crystal & symmetry & system & theory & result \\
\hline
rhombohedral antimony(III) selenide & R-3m & - & the Wannier-Mott model (on r²SCAN's masses and permittivity) & Wannier-Mott exciton radius 180.8 Å; exciton binding energy in the hydrogenic Wannier model 0.002 eV \\
trigonal Pd$_{2}$In$_{3}$ intermetallic & P-3m1 & - & r²SCAN+rVV10 & calculated bandgap 0.00 eV \\
SnSiO4 & I41/amd & - & DFT-r2SCAN & hole effective mass in the heaviest direction 5.89 m_e; splitting between the top two valence bands at the VBM 0.34 eV; minimum energy separation to the next conduction band for states near the CBM 1.94 eV; minimum splitting between the top two valence bands near the VBM 0.26 eV \\
rhombohedral Mg$_{2}$GaSbO$_{6}$ & R3 & - & DFT-HSE06 & V/N 10.3 Å^3/atom \\
trigonal Mg$_{2}$Sn(CN$_{2}$)N$_{2}$ & P-3m1 & - & DFT-r2SCAN & calculated bandgap 3.28 eV \\
Co3Al2Si4 & P-3m1 & - & DFT-r2SCAN & spectral bandwidth of optical hyperbolicity 0.00 eV; chroma 20; CIE 1976 lightness (L*) 76; color coordinate a* 6; colour coordinate b* 19; minimum ħω_p over polarizations 4.88 eV \\
tetragonal KIBr$_{4}$ & I4/mcm & - & r²SCAN+rVV10 & V/N 35.7 Å^3/atom \\
tetragonal CaNiC (calcium nickel carbide) & P4$_{2}$/mmc & - & DFT-r2SCAN & ΔE$_{f}$ -0.04 eV/atom \\
orthorhombic Nb$_{5}$B$_{8}$F$_{2}$ & Immm & - & DFT-r2SCAN & lowest intraband plasma frequency over all polarization directions 0.52 eV; highest Drude plasma frequency along any direction 6.45 eV; RMS Fermi velocity v$_{F}$,rms 5.73 10⁵ m/s; ρλ 12.3 10⁻¹⁶ Ω m²; resistivity times electron mean free path along the axis where the product is smallest 7.3 10⁻¹⁶ Ω m²; ρλ figure of merit along the least favorable axis 655.6 10⁻¹⁶ Ω m² \\
SnNb2O6 & C2/c & - & DFT-r2SCAN & DOS effective mass of electrons m$_{de}$ 5.42 m_e; minimum directional electron effective mass 1.75 m_e; effective electron mass m$_{n}$* in the direction of largest mass 4.66 m_e; energy separation to the next conduction band at the CBM 0.49 eV; hole DOS mass 1.77 m_e; minimum eigenvalue of the hole effective-mass tensor 0.47 m_e \\
rhombohedral K$_{3}$NaBaSb$_{2}$ (potassium sodium barium antimonide) & R3m & element: Ba & r²SCAN+rVV10, harmonic & RMS displacement of Ba along one axis at 298 K (r2SCAN+rVV10) 0.224 Å \\
KCu3Te2 & C2/m & - & HSE06 with spin-orbit coupling & calculated bandgap 1.27 eV \\
triclinic barium cadmium diphosphate (BaCdP$_{2}$O$_{7}$) & P-1 & - & r²SCAN+rVV10 & mass density 4.79 g/cm^3; energy above the convex hull of competing phases -23 meV/atom; cohesive energy E$_{c}$ 5.42 eV/atom \\
tetragonal YCu$_{2}$Si$_{2}$ (yttrium copper silicide) & I4/mmm & - & r²SCAN+rVV10 & spin polarization of the current (negative for minority spin) 0.0 % \\
orthorhombic CaIn$_{2}$Sn$_{2}$ intermetallic & Cmmm & pH: 7 & a Pourbaix diagram (r²SCAN, with tabulated energies of ions and oxides) & Pourbaix decomposition energy at pH 7 and 1.23 V 5.16 eV/atom; dissolved plus gaseous atom fraction on an O- and H-free basis (pH = 7, E = 1.23 V) 20 %; volume of oxygen-bearing solid decomposition products relative to the original volume at 1.23 V and pH 7 1.5 \\
orthorhombic LiMg$_{2}$In$_{2}$ intermetallic & Cmmm & nonmagnetic calculation & DFT-r2SCAN & ΔE$_{f}$ -0.20 eV/atom \\